Simulation summary

At the HSE06 level, Ca substituting for Gd (site 2 of 3) in B-gadolinium oxide (on 1 of 12 sublattice sites) (remark: doubtful: it includes the strain energy of another functional's geometry) shows an energy of substitution of 4.38 eV. According to HSE06, a neutral S antisite on the Se site (site 4 of 5) in ordered BeZn₂S₀.₅Se₂.₅ (space group #156) (periodic cell with 48 atoms) has an average outward displacement of the defect's nearest neighbors of -0.082 Å and a maximum change in position of a host atom of 0.103 Å. According to GGA-PBEsol, a (0001) film of Sc4Ir2Si (about 15 Å thick (on the ordered crystal's own axes)) has a work function φ of 2.67 eV. At the optB88-vdW level, Pb substituting for Si (site 1 of 3) in yttrium iridium silicide (Y₂Ir₃Si₅) (space group #15) (on 1 of 20 sublattice sites) shows a DOS near E_F (about ±0.4 eV) of 0.342 states/eV per atom. According to vdW-DF-cx, Al₂In₄N₄SbP (space group #8) has a formation enthalpy of -0.29 eV atom⁻¹. At the HISS level, a neutral Se vacancy defect in Sc₆GeSe₂S₃ (space group #12) (periodic cell with 36 atoms) shows a DOS near E_F (about ±0.4 eV) of 0.346 states/eV per atom. According to GGA-PBEsol, a neutral Ti vacancy defect in tungsten titanium tin sulfide (WTi₂SnS₈) (space group #12) (periodic cell with 36 atoms) has a DOS near E_F (about ±0.4 eV) of 0.379 states/eV per atom. At the GGA-PBEsol level, a neutral As-on-P antisite (site 2 of 2) in Ga6P4SbAs (space group C222) (48-atom cell, from the pure elements) shows a ΔE_f of 0.13 eV. According to HSE06, S substituting for O (site 4 of 6) in Ta2GeO6 (space group Cc) (1 in 24) has a theoretical width of the largest electronic gap close to E_F of 3.210 eV and a theoretical energy gap between occupied and unoccupied states of 3.210 eV. At the vdW-DF2 level, palladium silver bromide (PdAgBr₆) (space group #12) shows a theoretical bandgap of 0.00 eV. According to HSEsol, a (100) film of Cu8Al (about 8 Å thick ({110} on the underlying cubic axes), with Co for the outermost Cu) has a DOS near E_F (about ±0.2 eV) of 0.253 states/eV per atom, a spin polarization ratio near the Fermi energy of -7.29 % and a maximum spin magnetic moment on a single atom of 1.996 Bohr magnetons. At the HSE06 level, the (010) surface of MgMnBi2S4Br2 (space group C2/m) (7.8 Å film) (remark: not the ground state) shows a theoretical bandgap of 2.64 eV. According to HSE06, Hg substituting for Bi in GeBi₂Te₄ (space group #166) (on 1 of 8 sublattice sites) (remark: doubtful: it includes the strain energy of another functional's geometry) has an energy of substitution of 0.90 eV. At the r²SCAN level, NaReF6 (space group Fm-3m) shows an a-axis length of 8.305 Å, a crystal density of 3.748 g/cm^3, an average nearest-neighbour interatomic distance of 1.937 Å and a smallest interatomic separation of 1.890 Å. When it is measured, a = 8.18 Å (powder X-ray diffraction). At the GGA-PBEsol level, Ga substituting for In in intermetallic Au₅In (space group #123) (on 1 of 4 sublattice sites) shows an energy of substitution of 0.07 eV. At the GW (G0W0 from r2SCAN) level, an atomically thin sheet of TeSe₂ (space group #5) (number of layers: 3) shows a theoretical smallest direct gap of 2.412 eV. At the r²SCAN level, the (110) surface of Ni3Ga2Al (space group P4/mmm) (8.1 Å film) shows a theoretical bandgap of 0.00 eV. According to r2SCAN+D3(BJ)-ATM, the intermetallic Pd₂CuAl(100) surface (space group #139) (t_film = 10.0 Å) has a DOS near E_F (about ±0.2 eV) of 0.356 states/eV per atom. According to GGA-PBEsol, ZrAgSi2 (space group P4/nmm) has a volume per atom of 16.5 Å^3/atom. According to rVV10, an atomically thin sheet of ordered ZrS₀.₅Se₀.₅Te (space group #6) (number of layers: 2) (remark: doubtful) has a work function φ of 4.97 eV. According to optPBE-vdW, a neutral Al vacancy defect (site 1 of 3) in Al₆PAs₅ (space group #5) (48-atom supercell, referenced to the pure elements) (remark: doubtful) has a ΔE_f of 4.38 eV. At the r²SCAN level, a (112̄0)-oriented surface of tungsten ruthenium boride (WRuB₄) (space group #187) (t_film = 5.8 Å) shows a work function φ of 4.74 eV. At the r²SCAN level, the intermetallic V₅Cr₄(110) surface (space group #139) (t_film = 12.3 Å) shows a work function φ of 4.91 eV. According to HSE06, a neutral Zr vacancy defect in zirconium titanium carbide (Zr₂TiC₃) (space group #139) (periodic cell with 30 atoms) has a DOS near E_F (about ±0.4 eV) of 0.205 states/eV per atom.